Task: estimate the PBEsol result for rhombohedral SnBi2CaO6 in R3 ([11-20] axis strained uniaxially by -0.5%).
Answer: static dielectric constant 36.3

Task: estimate the PBEsol result for CsAgF5 in C2/m (remark: without LO-TO splitting).
Answer: highest optical phonon frequency at Γ 597 1/cm

Task: estimate the PET-MAD-S 1.6 (machine-learned potential) result for NaH2N in Pmmn.
Answer: mean atomic volume 9.4 Å³/atom
In the lab, NaH2N (Fddd) shows a volume of 11.79 Å³/atom (diffraction).

Q: What does HSE06 give for rhombohedral Al5As3Sb2 in R3m?
A: The calculated band gap is 1.33 eV.

Q: What does LDA give for tetragonal Al2InYN4 in I-4?
A: The lowest zone-center optical phonon frequency (negative if imaginary) is 163.8 1/cm.

Task: estimate the LAK result for rhombohedral Cd2SeTe in R-3m.
Answer: average DOS within approximately ±0.2 eV of the Fermi level 0.204 states/eV per atom and Fermi velocity averaged over the Fermi surface 3.934 10⁵ m/s

Q: What does LDA give for tetragonal ZnIrTi4 in P4/mmm?
A: The calculated band gap is 0.00 eV.

Q: What does r2SCAN+D3(BJ) give for 1T-hafnium disulfide ([11-20] axis strained uniaxially by -0.75%)?
A: The mean ε_trans is 0.135 %.

Task: estimate the PBEsol+SOC result for rhombohedral Ti2MgC in R-3m.
Answer: average DOS within approximately ±0.2 eV of the Fermi level 0.571 states/eV per atom and Fermi velocity averaged over the Fermi surface 2.516 10⁵ m/s

Task: estimate the r2SCAN+rVV10 result for cubic Ag2LiSi in Fm-3m.
Answer: average DOS within approximately ±0.2 eV of the Fermi level 0.231 states/eV per atom and Fermi velocity averaged over the Fermi surface 11.46 10⁵ m/s

Task: estimate the r2SCAN result for monoclinic Mg4AsPN6 in Cm.
Answer: mean atomic volume 11.3 Å³/atom

Task: estimate the HSE06 result for orthorhombic Al4PAsSb2 in Pmm2.
Answer: enthalpy of formation -0.43 eV per atom

Task: estimate the SevenNet-l3i5 (machine-learned potential) result for cubic Ag3V in Pm-3m (remark: without LO-TO splitting).
Answer: highest optical phonon frequency at Γ 159 1/cm

Q: What does r2SCAN give for Mo4Cu3Pt in Cmm2?
A: The enthalpy of formation is 0.09 eV per atom.

Task: estimate the HSE06 result for orthorhombic Al2La3 in Immm.
Answer: average DOS within approximately ±0.2 eV of the Fermi level 0.593 states/eV per atom, Hill-averaged shear modulus GH 27.32 GPa, Young's modulus (Voigt–Reuss–Hill average) 68.35 GPa, Poisson's ratio νH in the Hill approximation 0.251, longitudinal sound velocity vl (polycrystalline) 3.930 km/s and vt (polycrystal) 2.267 km/s

Q: What does r2SCAN give for tetragonal AuNi2CuN in P4/mmm?
A: The intrinsic resistivity at 300 K is 34.5 μΩ cm.